With PET-MAD-S 1.6 (machine-learned potential), we obtain for monoclinic VNO (#14) a lowest Γ-point phonon frequency excluding acoustic modes (imaginary reported as negative) of 185.5 1/cm, a mean phonon thermal conductivity κ_ph at a temperature of 300 K of 16.73 W m⁻¹ K⁻¹ and an isotropic average of the lattice thermal conductivity tensor at 300 K in the absence of isotopic disorder of 16.74 W m⁻¹ K⁻¹.
Calculations on Sr2PbO4-type Cd₂SnO₄ with DFT (r2SCAN) yield a lowest Γ-point phonon frequency excluding acoustic modes (imaginary reported as negative) of 76.91 1/cm, a mean phonon thermal conductivity κ_ph at a temperature of 300 K of 6.993 W m⁻¹ K⁻¹ and an isotropic average of the lattice thermal conductivity tensor at 300 K in the absence of isotopic disorder of 7.069 W m⁻¹ K⁻¹.
Calculations on rhombohedral BaHfBi₂ (#166) with DFT (r2SCAN) yield a lowest Γ-point phonon frequency excluding acoustic modes (imaginary reported as negative) of 70.97 1/cm.
With HSE12, we obtain for tetragonal Y₃Sc₂InN₆ (#123) a lowest Γ-point phonon frequency excluding acoustic modes (imaginary reported as negative) of 85.07 1/cm.
With PET-OMat-S+D3(BJ) (machine-learned potential), we obtain for monoclinic MgV₂I₆ (#12) a lowest Γ-point phonon frequency excluding acoustic modes (imaginary reported as negative) of 44.67 1/cm.
Calculations on rock-salt CaO (#225) (+0.8% equibiaxial strain in (111)) with DFT (PBEsol) yield a lowest Γ-point phonon frequency excluding acoustic modes (imaginary reported as negative) of 264.0 1/cm, a one-third of the trace of the high-frequency dielectric tensor of 3.850, a direction-averaged n(0) of 1.962 and a birefringence Δn (n_e − n_o) of -0.006. Experiment gives unstrained CaO (Fm-3m) an electronic permittivity of 3.27. Experiment gives unstrained CaO (cubic, Fm-3m) a refractive index of 1.837 (293 K).
With DFT (r2SCAN), we obtain for monoclinic Li₂ScBiTe₄ (#10) a lowest Γ-point phonon frequency excluding acoustic modes (imaginary reported as negative) of 37.30 1/cm.
With DFT (r2SCAN), we obtain for tetragonal ordered Cd₀.₇₅Hg₀.₂₅Se (#121) a lowest Γ-point phonon frequency excluding acoustic modes (imaginary reported as negative) of 30.96 1/cm.
With DFT (r2SCAN), we obtain for tetragonal BeMgSi₂As₄ (#121) a lowest Γ-point phonon frequency excluding acoustic modes (imaginary reported as negative) of 99.28 1/cm.
Calculations on Ga4AlAs2Bi3 (Imm2) with DFT (r2SCAN) (remark: metallic, and in good metals electrons carry most of the heat; the lattice part leaves out scattering by electrons, so may be too high) yield a lowest Γ-point phonon frequency excluding acoustic modes (imaginary reported as negative) of 35.85 1/cm, a mean phonon thermal conductivity κ_ph at a temperature of 300 K of 9.995 W m⁻¹ K⁻¹ and an isotropic average of the lattice thermal conductivity tensor at 300 K in the absence of isotopic disorder of 10.06 W m⁻¹ K⁻¹.
With DFT (PBEsol), we obtain for rhombohedral MgHg₄S₄Se (#160) (+1.6% equibiaxial strain in (0001)) a lowest Γ-point phonon frequency excluding acoustic modes (imaginary reported as negative) of 19.24 1/cm.
Calculations on ZrHf2CuN (P4/mmm) with DFT (r2SCAN) yield a lowest Γ-point phonon frequency excluding acoustic modes (imaginary reported as negative) of 85.74 1/cm.
Calculations on rock-salt BaTe (#225) (-1.5% equibiaxial strain in (110)) with rev-vdW-DF2 yield a lowest Γ-point phonon frequency excluding acoustic modes (imaginary reported as negative) of 94.36 1/cm.
With DFT (PBEsol), we obtain for triclinic MgBi₄O₈ (#2) (+2% biaxial (001) strain at constant perpendicular cell length) a lowest Γ-point phonon frequency excluding acoustic modes (imaginary reported as negative) of 47.03 1/cm.
Calculations on hexagonal KInO₂ (#194) with DFT (r2SCAN) yield a lowest Γ-point phonon frequency excluding acoustic modes (imaginary reported as negative) of 54.08 1/cm, a one-third of the trace of the high-frequency dielectric tensor of 3.601, a direction-averaged n(0) of 1.898 and a birefringence Δn (n_e − n_o) of -0.164.
Calculations on tetragonal Ta₂CrIr (#123) with DFT (PBEsol) yield a lowest Γ-point phonon frequency excluding acoustic modes (imaginary reported as negative) of 109.3 1/cm.
Calculations on cubic SnS₂ (#227) with DFT-LDA yield a lowest Γ-point phonon frequency excluding acoustic modes (imaginary reported as negative) of 59.32 1/cm.
Calculations on orthorhombic CaZr₂TeO₈ (#65) with DFT (PBEsol) yield a lowest Γ-point phonon frequency excluding acoustic modes (imaginary reported as negative) of 97.21 1/cm, a one-third of the trace of the high-frequency dielectric tensor of 4.493 and a direction-averaged n(0) of 2.120.
Calculations on LuCoH6 (R-3m) (on the lattice of LaCoH6) with DFT (r2SCAN) yield a lowest Γ-point phonon frequency excluding acoustic modes (imaginary reported as negative) of -297.5 1/cm, a one-third of the trace of the high-frequency dielectric tensor of 6.575, a direction-averaged n(0) of 2.564 and a birefringence Δn (n_e − n_o) of 0.133.
Calculations on CaMgRh2O2 (Fmmm) with hybrid DFT (HSE06) yield a lowest Γ-point phonon frequency excluding acoustic modes (imaginary reported as negative) of -139.4 1/cm.
With DFT (PBEsol), we obtain for tetragonal Sn₂CuIn (#123) a lowest Γ-point phonon frequency excluding acoustic modes (imaginary reported as negative) of -47.37 1/cm.
With DFT (PBEsol), we obtain for Ga4P2AsSb (P3m1) (+2% uniaxial strain along [1-100]) a lowest Γ-point phonon frequency excluding acoustic modes (imaginary reported as negative) of 40.54 1/cm.
With DFT (PBEsol), we obtain for tetragonal Ga₂Te₅ (#87) a lowest Γ-point phonon frequency excluding acoustic modes (imaginary reported as negative) of 59.85 1/cm, a mean phonon thermal conductivity κ_ph at a temperature of 300 K of 2.505 W m⁻¹ K⁻¹, a lattice contribution to the thermal conductivity normal to the c axis at 300 K of 2.221 W m⁻¹ K⁻¹, a lattice thermal conductivity in the c direction at 300 K of 3.073 W m⁻¹ K⁻¹ and an isotropic average of the lattice thermal conductivity tensor at 300 K in the absence of isotopic disorder of 2.550 W m⁻¹ K⁻¹.
Calculations on Ta₂AlC MAX phase (-1.2% equibiaxial strain in (101̄0)) with hybrid DFT (HSE06) yield a lowest Γ-point phonon frequency excluding acoustic modes (imaginary reported as negative) of 68.56 1/cm.